DFT results

According to r²SCAN+rVV10, monoclinic LiYC6Te2 in P21/m has a formation energy from the elements of -0.56 eV per atom.
At the DFT (r2SCAN) level, monoclinic CoAlGeO5 in Cc (NSP calculation) shows a formation energy from the elements of -2.09 eV per atom.
At the PBE0 level, GdY17Ga6O36 in Cm shows a formation energy from the elements of -3.31 eV per atom.
At the HSE06+D3 level, As2Se3 in P21/c shows a formation energy from the elements of -0.12 eV per atom. Experimentally, it has a formation enthalpy of -85.9 kJ/mol (at 298 K, by fluorine combustion calorimetry).
According to DFT (r2SCAN), tetragonal magnesium telluride in P42/mnm has a formation energy from the elements of -1.03 eV per atom. Experimentally, MgTe (wurtzite, P63mc) has a formation enthalpy of -209.2 kJ/mol (298 K).
According to HSE06+D3, tetragonal LiMgZnGaTe4 in I-4 has a formation energy from the elements of -0.72 eV per atom.
At the r²SCAN+rVV10 level, monoclinic indium(III) selenide in Cm shows a formation energy from the elements of -0.65 eV per atom. As measured, In2Se3 (phase not stated) has a formation enthalpy of -82 kcal/mol (298 K).
According to hybrid DFT (HSE06), orthorhombic CdBeS2 in Pna21 has a formation energy from the elements of -0.95 eV per atom.
According to DFT (r2SCAN), Zr5Pt2In4 in Pbam has a formation energy from the elements of -0.70 eV per atom.
According to DFT (r2SCAN), cubic Ag3Ga2(AsO4)3 in Ia-3d has a formation energy from the elements of -1.25 eV per atom.
At the DFT (r2SCAN) level, rhombohedral Ba9Ni4Sn5O27 in R-3m shows a formation energy from the elements of -2.20 eV per atom.
According to DFT (r2SCAN), orthorhombic Nd3NS3 in Pnma has a formation energy from the elements of -2.21 eV per atom.